- K2AcLaSe4 [P2/m]: HSE06 theoretical minimum direct band gap 3.192 eV
- Mg2CdZnO4 [P-4m2], +2% biaxial strain in the (001) plane: sX-LDA theoretical minimum direct band gap 2.788 eV
- ZrGe2N4 [R3m]: mBJ theoretical minimum direct band gap 1.952 eV
- KCd2InSe4 [I-42m]: HSE06 (remark: doubtful: it relaxed to a cell whose proportions differ from the given one's by over 8%) theoretical minimum direct band gap 1.663 eV, directional harmonic mean hole mass ⟨1/mh*⟩⁻¹ 0.511 m₀, arithmetic mean of the Voigt and Reuss shear moduli 8.50 GPa, Young's modulus (Voigt–Reuss–Hill average) 23.62 GPa, polycrystalline Poisson's ratio ν (Hill average) 0.389, polycrystalline P-wave velocity 3.206 km/s
- low cristobalite (SiO2), -1% biaxial strain in the (110) plane: BEEF-vdW theoretical minimum direct band gap 5.654 eV; vs measured: unstrained SiO2 (P42/mnm): optical gap 8.75 eV (single crystal, 290 K, optical absorption threshold)
- Cd2Zn2S3Te [R3m], -1% biaxial strain in the (0001) plane: HSE06 theoretical minimum direct band gap 0.440 eV
- Ba2CdB2O6 [C2/m]: evGW0@r2SCAN theoretical minimum direct band gap 5.589 eV
- CsKH2I4 [I422]: DD-RSH-CAM theoretical minimum direct band gap 5.966 eV
- Si3Ge2Sn [I-4m2], -1.2% uniaxial strain along [001]: vdW-DF3-opt2 (remark: doubtful: the gap is so narrow that the bands may be crossed or inverted) theoretical minimum direct band gap 0.147 eV
- WMoO6 [R3m]: ωB97X theoretical minimum direct band gap 8.848 eV
- MgPb2S2Se [I4/mmm]: MGGAC theoretical minimum direct band gap 1.714 eV
- KNa2AuO2 [Pnnm]: HSE06 theoretical minimum direct band gap 3.505 eV
- BeGeN2 [I-42d], +0.8% biaxial strain in the (100) plane: LAK theoretical minimum direct band gap 4.349 eV; vs measured: unstrained BeGeN2 (Pmc21): band gap 4.9 eV (powder, diffuse reflectance)
- Ga4AsSb3 [Pmm2]: HSE06 theoretical minimum direct band gap 0.607 eV; vs measured: GaAs0.25Sb0.75 (alloy, F-43m): band gap 0.68 eV (polycrystal, 300 K, optical)
- AgBiO2 [R-3m]: HSE06 theoretical minimum direct band gap 3.075 eV
- Ca3Zn3S5Se [P3m1]: LDA theoretical minimum direct band gap 1.513 eV
- MgZn4SSe4 [R3m]: vdW-DF2 theoretical minimum direct band gap 0.872 eV
- chalcopyrite AgGaSe2, +1.6% uniaxial strain along [110]: GW (G₀W₀@HSE06) theoretical minimum direct band gap 1.689 eV; vs measured: unstrained AgGaSe2 (I-42d): band gap 1.83 eV
- In2Al2P3As [P-4m2]: mBEEF theoretical minimum direct band gap 1.667 eV
- beta-BaZrP2O8: LDA+U theoretical minimum direct band gap 3.963 eV
- t-LaNbO4, +3% uniaxial strain along [001]: SOGGA theoretical minimum direct band gap 4.293 eV; vs measured: LaNbO4 (C2/c): optical gap 4.35 eV (from a fit that allows for excitons, at an unstated temperature, by diffuse reflectance, on a powder)
- KRbAg2O4 [Amm2], at 2.5 GPa: AM05 theoretical minimum direct band gap 1.201 eV
- BaTiN2 [I-42d], at 5 GPa: PBEsol theoretical minimum direct band gap 1.866 eV
- scheelite SrWO4: r2SCANh theoretical minimum direct band gap 5.774 eV
- Mg2SiO4 [Cmc21], at 15 GPa: PBE0 theoretical minimum direct band gap 8.338 eV; vs measured: Mg2SiO4 (forsterite, Pnma) at ambient pressure: band gap 8.4 eV (single crystal)
- In2AlP2As [Cm], at 1 GPa: HSE06 theoretical minimum direct band gap 1.708 eV
- KMgSb [P63/mmc]: WC theoretical minimum direct band gap 1.036 eV
- Zr3TiS8 [R-3m], at 2 GPa: r2SCANh theoretical minimum direct band gap 1.015 eV
- NO2 [Im-3], at 1 GPa: r2SCAN+D3(BJ) theoretical minimum direct band gap 3.114 eV
- Na2TlNbO4 [I-42m], -1% biaxial strain in the (001) plane: HSE06 theoretical minimum direct band gap 4.675 eV
- InGa3AlN5 [R3m], -0.8% biaxial strain in the (0001) plane: rVV10 theoretical minimum direct band gap 0.742 eV
- Sr2CdBiSb [Cmc21]: TASK theoretical minimum direct band gap 1.173 eV